Calculated properties

compound, space group, case, method, remark, result, experiment
In3B2AlSb6, "P2, monoclinic", "Ge_Sb defect (next to 1 B), 1 of 12 replaced", DFT (r2SCAN), doubtful, mean density of states in a window of roughly ±0.4 eV centred on E_F 0.161 states/eV per atom, -
SnSiGe2, "P-4m2, tetragonal", -, DFT (PBEsol), -, mean density of states in a window of roughly ±0.4 eV centred on E_F 0.048 states/eV per atom; ΔE_mix vs. F-43m SiGe and F-43m SnGe 41.95 meV per atom, -
Zr3CN2, "P-3m1, trigonal", -, DFT (PBE), -, mean density of states in a window of roughly ±0.4 eV centred on E_F 0.282 states/eV per atom, -
Fe2Ni3Zn, P4/mmm, "Pt substituting for Ni (site 2 of 4), 16.7% Pt", AM05, -, mean density of states in a window of roughly ±0.4 eV centred on E_F 0.722 states/eV per atom; near-E_F spin polarization -43.28 %; cell spin magnetic moment 13.2 μB; maximum local spin moment 2.679 μB, -
bcc Fe, -, "Li_Fe defect, 3.12% Li-doped", DFT (PBE), -, mean density of states in a window of roughly ±0.4 eV centred on E_F 0.953 states/eV per atom; near-E_F spin polarization 22.35 %; cell spin magnetic moment 67.51 μB; maximum local spin moment 2.228 μB, -
ThIr, Cmcm, -, DFT (PBEsol), "doubtful: the average over energy may be far from the value at the Fermi level itself, and can even change the other way", mean density of states in a window of roughly ±0.4 eV centred on E_F 0.592 states/eV per atom, -
La2Ni8AlGa, "P-6m2, hexagonal", -, r2SCAN+rVV10, -, mean density of states in a window of roughly ±0.4 eV centred on E_F 0.643 states/eV per atom, -
AuSn2In2, "C222, orthorhombic", "As_In defect (site 2 of 2), 25% As-doped", DFT (r2SCAN), -, mean density of states in a window of roughly ±0.4 eV centred on E_F 0.388 states/eV per atom, -
Y3Si2I, "P-3m1, trigonal", "P_Si defect, 1 of 8 replaced", DFT (PBEsol), -, mean density of states in a window of roughly ±0.4 eV centred on E_F 0.296 states/eV per atom, -
Sr2NbTiO6, "P4/mmm, tetragonal", "v_O (q = 0) defect (next to 2 Nb), 30-site supercell", PBEsol+U, -, mean density of states in a window of roughly ±0.4 eV centred on E_F 0.280 states/eV per atom, -
NbMoAl10, "P312, trigonal", "Nb_Al (q = 0) defect (site 1 of 5), 36-site supercell", DFT (PBEsol), -, mean density of states in a window of roughly ±0.4 eV centred on E_F 0.335 states/eV per atom, -
A15 Nb3Al, -, -, DFT (PBEsol), -, mean density of states in a window of roughly ±0.4 eV centred on E_F 1.285 states/eV per atom, -
IrCu5Al6, "Pmmm, orthorhombic", "v_Cu (q = 0) defect (next to 8 Al), 24-site supercell", DFT-LDA, -, mean density of states in a window of roughly ±0.4 eV centred on E_F 0.244 states/eV per atom, -
In2AsN, "P-4m2, tetragonal", "Si_N defect, 25% Si-doped", DFT (PBEsol), -, mean density of states in a window of roughly ±0.4 eV centred on E_F 0.254 states/eV per atom, -
LiNi2Tl, "P6_3/mmc, hexagonal", "Ag_Li defect, 1 of 6 replaced", DFT (PBEsol), -, mean density of states in a window of roughly ±0.4 eV centred on E_F 0.738 states/eV per atom, -
CdSnP2, "R3m, rhombohedral", -, DFT (PBEsol), "doubtful: the average over energy may be far from the value at the Fermi level itself, and can even change the other way", mean density of states in a window of roughly ±0.4 eV centred on E_F 0.159 states/eV per atom, -
Sr3CaMg8, "P3m1, trigonal", -, DFT (r2SCAN), doubtful, mean density of states in a window of roughly ±0.4 eV centred on E_F 0.709 states/eV per atom, -
WMoN2, "P3m1, trigonal", -, DFT (r2SCAN), -, mean density of states in a window of roughly ±0.4 eV centred on E_F 0.644 states/eV per atom, -
SnPtSSe3, "P3m1, trigonal", "Cl_Se defect (site 1 of 3), 1 of 12 replaced", r2SCAN+rVV10, doubtful, mean density of states in a window of roughly ±0.4 eV centred on E_F 0.200 states/eV per atom, -
Cu2AlInSn2O8, "C2/m, monoclinic", -, DFT-LDA, -, mean density of states in a window of roughly ±0.4 eV centred on E_F 0.234 states/eV per atom; maximum local spin moment 0.000 μB; ΔE_mix vs. Imma CuInSnO4 and Imma CuAlSnO4 7.466 meV per atom, -
Ru, Fm-3m, -, WC, -, mean density of states in a window of roughly ±0.4 eV centred on E_F 1.131 states/eV per atom; direction-averaged Drude plasma frequency 10.36 eV; directionally averaged resistivity–mean free path product 3.562 10⁻¹⁶ Ω m², "Ru (P63/mmc): product of resistivity and mean free path 5.06 10⁻¹⁶ Ω m² (film, by Fuchs' model, Fuchs-Sondheimer fit of resistivity against thickness)"
PdNiSi2, Pmn21, "Zn substituting for Si (site 2 of 2), 1 in 16", DFT (r2SCAN), -, mean density of states in a window of roughly ±0.4 eV centred on E_F 0.257 states/eV per atom, -
Nb2W2SSe7, "Pm, monoclinic", -, PBE+D3(BJ), doubtful, mean density of states in a window of roughly ±0.4 eV centred on E_F 0.391 states/eV per atom, -
β′-AuZn, -, -, PW91, -, mean density of states in a window of roughly ±0.4 eV centred on E_F 0.235 states/eV per atom, -